Formula & Symmetry & System & Theory & Calculated bandgap energy [eV] & experimental value \\
\hline
GeZrO4 (1 0 0) surface & Cmmm & 9.9-Å-thick slab & DFT-PBE & 0.5 & - \\
Au2AgSn (11-20) surface & P-6m2 & 8.3-Å-thick slab & DFT (LDA) & 0.0 & - \\
Ga2PAs & P3m1 & (11-20) surface, 3.9 Å film & DFT-PBEsol & 1.8 & bulk Ga2PAs (alloy, F-43m): band gap = 2.0 eV (300 K) \\
gallium mononitride (GaN) & - & (10-10) slab, 5.6-Å-thick slab & DFT-PBE & 1.8 & bulk GaN (P63mc): band gap = 3.3 eV (0 K, direct) \\
Ca3NP & Pm-3m & - & DFT-PBEsol & 0.7 & - \\
carborundum (SiC) & Cm & - & DFT (LDA) & 0.0 & SiC (6H): band gap = 3.0 eV (approximate value) \\
Sc3AlN4 (0 1 0) surface & C2/m & 6.2-Å-thick slab & DFT-r2SCAN & 1.4 & - \\
wurtzite ZnSe & P63mc & (10-10) surface, 6.9 Å film & DFT-PBEsol & 1.8 & bulk ZnSe (wurtzite, P63mc): band gap = 2.8 eV (0 K, direct) \\
MgZn3O4 & Cm & - & DFT-PBEsol & 1.2 & Mg0.25Zn0.75O (alloy, wurtzite, P63mc): band gap = 3.8 eV (film, 300 K, optical absorption) \\
Ga4AlAs2PSb2 & Cm & - & HSE06@PBE & 0.8 & - \\
SnSiGe2 (1 1 0) surface & I-42d & H-capped slab of thickness 6.3 Å & HSE06@PBE & 1.8 & - \\
gallium monoarsenide (GaAs) & - & (1 1 0) slab, 16.3-Å-thick slab & DFT-r2SCAN & 1.1 & bulk GaAs (F-43m): band gap = 1.43 eV (bulk) \\
In2SnSiO7 & Cm & - & DFT-PBEsol & 2.0 & - \\
Cs2SnPbCl6 & P4/mmm & - & HSE06@PBE & 1.7 & - \\
Bi3SbSeTe5 & Pm & - & HSE06@PBE & 0.5 & - \\
hexagonal H2CdO2 & - & - & DFT-HSE06 & 3.3 & H2CdO2 (P-3m1): band gap = 4.45 eV (nanostructure, 40 nm, optical absorption) \\